Calculated properties

compound; space group; system; method; remark; result; experimental value
orthorhombic lithium zinc chloride (Li2ZnCl4); Pnma, No. 62; -; r2SCAN; -; "Zn-site V_zz -1.86 ×10²¹ V/m²; electric field gradient asymmetry η at the zinc nucleus 0.54; Zn quadrupolar coupling constant C_Q (absolute value) 5.48 MHz; max. NQR freq. (Zn) 1.56 MHz"; -
Na6Mg2(CO3)4(SO4); Fd-3; -; r2SCAN; -; incompressibility 63 GPa; -
cubic chromium manganese cobalt germanide (CrMnCoGe); F-43m, No. 216; -; r2SCAN; -; mean atomic volume 12.7 Å3/atom; -
orthorhombic titanium germanide (Ti2Ge); Pnma, No. 62; -; r2SCAN; -; net magnetization 0.00 μ_B/atom; -
Na2CeAs2; P-3m1; -; r²SCAN+rVV10; -; "hole eff. mass (ab plane) 1.5 m₀; hole effective mass along the c axis 2.0 m₀"; -
cubic calcium magnesium silicide (CaMgSi); F-43m, No. 216; -; r2SCAN; -; r2SCAN band gap without spin-orbit coupling 0.90 eV; CaMgSi (Pnma): band gap = 0.26 eV (photoemission)
hexagonal Ba2Mg2As2O; P63/mmc, No. 194; -; r²SCAN+SOC; -; "valence-band spin-splitting energy 0.00 meV; valence-band spin-splitting strength α_v 0.00 eV Å; magnitude of the conduction-band spin splitting 0.00 meV; spin-splitting strength α in the conduction band 0.00 eV Å"; -
Ni7Rh2Pd; P-1; -; r2SCAN; -; "magnetic moment on the rhodium atom 0.76 μB; magnetic moment on the palladium atom 0.27 μB"; -
triclinic Ga11O15N; P1, No. 1; -; r2SCAN; -; formation enthalpy -1.94 eV/atom; -
Ir2Si; Pnma; -; r2SCAN; -; "⟨q_Bader⟩(Ir) -0.78 e; ⟨q_Bader⟩(Si) 1.57 e"; -
LiCuP3O9; P212121; -; r²SCAN+U; -; "⟨q_Bader⟩(Li) 0.92 e; ⟨q_Bader⟩(Cu) 1.37 e; ⟨q_Bader⟩(P) 3.88 e; ⟨q_Bader⟩(O) -1.55 e"; -
monoclinic silver copper fluoride (AgCu3F6); C2/m, No. 12; -; r2SCAN; -; "magnetisation μ_0M 0.19 T; spin polarization at the Fermi level -100 %"; -
orthorhombic TmPdSn intermetallic; Pnma, No. 62; tin-119 Mössbauer spectra; r2SCAN; -; "δ(Sn) relative to CaSnO3 or SnO2 1.63 mm/s; Mössbauer quadrupole splitting of tin -1.00 mm/s; Sn-site V_zz 12.1 ×10²¹ V/m²; electric field gradient asymmetry η at the tin nucleus 0.03"; -
tetragonal TmMn4Al8 intermetallic; I4/mmm, No. 139; -; r2SCAN; -; "modulus of rigidity (G) 84.7 GPa; elastic modulus (E) 197 GPa; Poisson ratio 0.16; calculated density 5.05 g/cm3; K 97.5 GPa; Ranganathan–Ostoja-Starzewski anisotropy index 0.10"; -
ThV2Al20; Fd-3m; -; r2SCAN; -; "PDOS(E_F) of thorium 6d orbitals per eV per atom of Th 0.40; PDOS(E_F) of thorium 5f orbitals per eV per atom of Th 0.48; PDOS(E_F) of vanadium 3d orbitals per eV per atom of V 0.86; PDOS(E_F) of aluminum 3p orbitals per eV per atom of Al 0.17"; -
β-MoSi2; P6222, No. 180; -; HSE06; -; computed electronic band gap 0.54 eV; -
ScMg4Au5; P4/mmm; -; r2SCAN; metallic, and in good metals electrons carry most of the heat; "K/G 2.53; speed of longitudinal sound waves 3.71 km s⁻¹; shear wave velocity 1.89 km s⁻¹; average sound velocity 2.12 km s⁻¹; characteristic Debye temperature Θ 241 K; κ_min 0.61 W/mK"; -
trigonal barium uranium zirconium oxide (Ba3UZr2O9); P-3m1, No. 164; -; r²SCAN+U; -; magnetisation μ_0M 0.098 T; -
tetragonal V3Ru2 intermetallic; P4/mmm, No. 123; -; r2SCAN; -; mean atomic volume 13.3 Å3/atom; -
TiMnSn; P63/mmc; -; r2SCAN; -; net magnetization 0.68 μ_B/atom; -
orthorhombic magnesium zinc iron oxide (Mg6ZnFeO8); Cmmm, No. 65; -; r²SCAN+U shifted to the HSE06 gap; -; "long-wavelength index of refraction 1.82; high-frequency dielectric constant 3.33; refractive index at 589 nm 1.85; static electronic birefringence 0.009; 589 nm birefringence 0.011; ν_d 40"; -
hexagonal manganese nickel germanide (MnNiGe); P-62m, No. 189; -; r2SCAN; -; "interband contribution to ε_2 at 3 eV 13; interband contribution to ε_2 at 5 eV 8.0"; -
tetragonal manganese nickel antimonide (MnNi12Sb3); P4/mmm, No. 123; -; r2SCAN; -; DOS(E_F) 0.60 per eV per atom; -
trigonal indium aluminum tungsten oxide (InAlWO6); P-31c, No. 163; -; r2SCAN; -; "m_e* (DOS) 1.8 m₀; effective density of states in the conduction band at 300 K 5.9e+19 cm^-3; E_CB2 − E_CB1 0.50 eV; hole effective mass 2.5 m₀; valence band DOS mass 8.6 m₀; valence-band effective DOS at 300 K 6.3e+20 cm^-3"; -
triclinic C16H13Br4N; P-1, No. 2; -; r²SCAN+rVV10; -; "m_e* at 7° from [1−10] 3.2 m₀; electron effective mass at 16° from c* 17 m₀; m_e* at 16° from [110] 19 m₀"; -
orthorhombic TiW intermetallic; Cmmm, No. 65; -; r2SCAN; -; "logarithmic volume derivative of the magnetic moment 5.05; K 203 GPa"; -
Sc2MgC; P63/mmc; -; r2SCAN; -; "modulus of rigidity (G) 35.9 GPa; elastic modulus (E) 91.4 GPa; Poisson ratio 0.27; calculated density 2.70 g/cm3; K 66.4 GPa; Ranganathan–Ostoja-Starzewski anisotropy index 2.3"; -
triclinic C24H42As2Cl2Pd; P-1, No. 2; -; r²SCAN+rVV10; -; "⟨q_Bader⟩(Pd) 0.33 e; ⟨q_Bader⟩(C) -0.11 e; ⟨q_Bader⟩(As) 0.98 e; ⟨q_Bader⟩(H) 0.04 e; ⟨q_Bader⟩(Cl) -0.58 e"; -
monoclinic Sc4PBr5; C2/m, No. 12; -; r²SCAN+rVV10; -; "nearest-neighbour Sc–P distance 2.43 Å; nearest-neighbour Sc–Br distance 2.71 Å"; -
Cs2Sm2USe6; C2/m; -; r²SCAN+rVV10; -; maximum atomic-sphere spin moment excluding 4f moments 1.98 μB; -
V4WMo; F-43m; -; r2SCAN; -; "unscreened free-carrier plasma energy ħω_p 4.43 eV; lowest plasmon energy 21.69 eV; solar absorptance at zero transmittance 39 %; fraction of daylight transmitted by a 10-nm-thick film 10 %; avg. Im ε_inter for λ from 800 to 2500 nm 40"; -
Cs2MnSnS4; Fddd; -; r²SCAN+rVV10 shifted to the HSE06 gap; -; "n_a(589 nm) 2.14; refractive index n along [010] at λ = 589 nm 2.02; refractive index for 589 nm light polarised parallel to the c-axis 2.03"; -